Calculated properties

Ba4MgZn (space group No. 123) by GGA-PBEsol => elastic constant C33 22.43 GPa, elastic constant C44 11.11 GPa, Poisson's ratio (Hill average) 0.203, longitudinal speed of sound in a polycrystal 2.609 km/s, transverse speed of sound in a polycrystal 1.593 km/s, elastic Debye temperature 149.4 K
Cd3PbSe4 (space group No. 160), constrained to the Cd3HgSe4 lattice by SevenNet-0 (machine-learned potential) (remark: without LO-TO splitting) => top optical phonon 189 cm⁻¹
TaWSi2C4 (space group No. 156) by HSE => volume 12 Å³ per atom
RuCu3Al4 (space group P4/mmm) by OFR2 => density of states within about 0.2 eV of the Fermi level 0.253 states/eV per atom
Al2TaC3 (space group No. 164) by HSE => elastic constant C33 446.1 GPa, elastic constant C44 78.04 GPa, Poisson's ratio (Hill average) 0.286, longitudinal speed of sound in a polycrystal 7.317 km/s, transverse speed of sound in a polycrystal 4.004 km/s, elastic Debye temperature 612.4 K
In2Ga2AsSb3 (space group No. 115) by PET-OMAD-S (machine-learned potential) => volume 30 Å³ per atom
NiAs-type niobium(II) sulfide, -2% uniaxial strain parallel to [1-100] by mBEEF => volume 15 Å³ per atom [experiment: unstrained NbS (P63/mmc): volume 15.42 Å³/atom (diffraction)]
vanadium(IV) selenide (space group No. 160), at 3 GPa by r2SCAN+D3(BJ) => calculated band gap 0.0 eV